First-principles data

With DFT-LDA, we obtain for RuIr3Co4 in C2/m (120° spin spiral) a largest spin moment on one atom of 0.014 μB.
Calculations on C12H12N2Te2 in P-1 (P = 1 GPa) with HSE06+D3(BJ) (remark: doubtful: the cell isn't fully relaxed) yield a volume of 10 Å³ per atom. When C12H12N2Te2 (P-1) at ambient pressure is measured, the volume is 11.63 Å³/atom (93 K, diffraction).
Calculations on MnCo2InN in P4/mmm with GGA-PBEsol yield a largest spin moment on one atom of 0.868 μB.
Calculations on Ti6Co5Ir in Immm (uniaxially strained by +2% along [010], zero transverse strain) with PET-OMat-S (machine-learned potential) yield an energy relative to the unstrained cell of 3.892 meV/atom and a uniaxial stress, positive in tension of 4.506 GPa.
With r2SCAN+D3(BJ)-ATM, we obtain for Sc2SbSe in Pmmn a density of states within about 0.2 eV of the Fermi level of 0.432 states/eV per atom.
Calculations on Ca2GeS4 in P2_1/m (constrained to the Sr2GeS4 lattice) with r²SCAN yield a theoretical band gap of 2.5 eV.
Calculations on HgCd2S2Se in P3m1 with GGA-PBEsol yield a shear modulus (Hill average) of 15.92 GPa, a Young's modulus (Hill average) of 43.74 GPa, an elastic constant C11 of 84.21 GPa, an elastic constant C12 of 46.80 GPa, an elastic constant C13 of 41.88 GPa and an elastic constant C33 of 90.57 GPa.
Calculations on TaPtSe4 in P2/m (P = 2 GPa) with r2SCAN+D3(BJ) yield a density of states within about 0.2 eV of the Fermi level of 0.520 states/eV per atom.
With GGA-PBEsol, we obtain for Ni3P (trinickel phosphide) in I-4 (uniaxially strained by +2.4% along [001], zero transverse strain) a density of states within about 0.4 eV of the Fermi level of 0.666 states/eV per atom, an energy relative to the unstrained cell of 5.131 meV/atom and a uniaxial stress, positive in tension of 6.623 GPa.
With MACE-MPA-0 (machine-learned potential), we obtain for NbMnIn in P6_3/mmc an elastic constant C44 of 34.13 GPa, a Poisson's ratio (Hill average) of 0.357, a longitudinal speed of sound in a polycrystal of 4.490 km/s, a transverse speed of sound in a polycrystal of 2.118 km/s and an elastic Debye temperature of 272.5 K.
With MS1, we obtain for TeAsI in C2 (remark: doubtful: it includes the strain energy of another functional's geometry) an energy relative to the P21/m order of 89.18 meV/atom.
Calculations on Ti5Ga3 in Cmmm with DFT-LDA yield a volume of 15 Å³ per atom. In experiments on Ti5Ga3 (P63/mcm), the volume is 16.55 Å³/atom (diffraction).
With GGA-PBEsol, we obtain for V3Mn2ReCo3Pt3 in P-1 ((100) biaxial strain, ε = +1.5%) (remark: doubtful) a longest distance from Co to its first shell of neighbours of 2.659 Å and a strain normal to the (100) plane of -0.891 %.
With GGA-PBEsol, we obtain for Co2Ag2Cu3 in R3m (at 9 GPa) a lattice constant a of 2.585 Å, a lattice constant c of 44.04 Å, a density of 10.25 g/cm³, a mean distance to the nearest neighbour of 2.509 Å, a shortest distance from Co to its first shell of neighbours of 2.448 Å and a longest distance from Co to its first shell of neighbours of 2.665 Å.
With r²SCAN, we obtain for Ag12NiIn3 in P4/mmm (-1.2% uniaxial strain along [001]) a lattice constant a of 4.199 Å, a lattice constant c of 16.00 Å, a density of 9.989 g/cm³, a mean distance to the nearest neighbour of 2.870 Å, a shortest distance from Ni to its first shell of neighbours of 2.759 Å and a longest distance from Ni to its first shell of neighbours of 2.969 Å.
Calculations on ZrW2CrC4 in R3m with GGA-PBEsol yield a formation energy of -0.1 eV per atom.
Calculations on K3SF in Pm-3m with PET-OMat-S (machine-learned potential) yield a longitudinal speed of sound in a polycrystal of 4.493 km/s, a transverse speed of sound in a polycrystal of 2.626 km/s and an elastic Debye temperature of 291.0 K.
With GGA-PBEsol, we obtain for LaCaPS in R-3m a theoretical band gap of 1.7 eV.
Calculations on Ba2IrO6 in Fm-3m with MACE-MPA-0 (machine-learned potential) yield a bulk modulus of 53 GPa.
Calculations on MoCo4Al5 in P4/mmm with rev-vdW-DF2 yield a density of states within about 0.2 eV of the Fermi level of 0.652 states/eV per atom.
With r²SCAN, we obtain for In3Au2Co2Sb3 in P3m1 a formation energy of 0.0 eV per atom.
With DFT-LDA, we obtain for Ca2Au4GaGe3 in P-4m2 a density of states within about 0.2 eV of the Fermi level of 0.417 states/eV per atom.
With evGW@r2SCAN, we obtain for HfO2 (hafnium oxide) in Pbcn (uniaxially strained by +1.5% along [001], zero transverse strain) a theoretical band gap of 7.1 eV. Measurements on unstrained HfO2 (phase not stated) find a band gap of 5.8 eV.
With optB88-vdW, we obtain for TiPtS2Se2 in P-3m1 (-1.5% biaxial strain in the (11-20) plane) a theoretical band gap of 0.0 eV.
Calculations on Na4Ga3Ge in Pmm2 with SevenNet-0 (machine-learned potential) (remark: without LO-TO splitting) yield a highest zone-center phonon of 216 cm⁻¹.
With r2SCAN+D3(BJ), we obtain for C14H4S12 in P-1 an electron effective mass of 2.52 electron masses.
Calculations on Sc4RhCo2Hg in R-3m with PET-OMat-S (machine-learned potential) yield a formation energy of -0.5 eV per atom.
With HSE06+D3(BJ), we obtain for C28H26N4S4 in P-1 (remark: doubtful: the cell isn't fully relaxed) a theoretical band gap of 1.3 eV.
Calculations on HgZn5Se2Te4 in P3m1 with GGA-PBEsol yield a formation energy of -0.4 eV per atom.
With DFT-LDA, we obtain for Hf4TiNbN6 in P3m1 (+5.4% shear, axes [0001] and [1-100]) a density of states within about 0.4 eV of the Fermi level of 0.341 states/eV per atom, an energy relative to the unstrained cell of 23.46 meV/atom and a shear stress of 13.09 GPa.
With PBEsol+SOC, we obtain for Sr2CoZnO2Se2 in P3m1 a largest spin moment on one atom of 2.308 μB and a largest orbital moment on one atom, in size of 0.160 μB.
With GGA-PBEsol, we obtain for Pd2PtGa2 in C2 a theoretical band gap of 0.0 eV.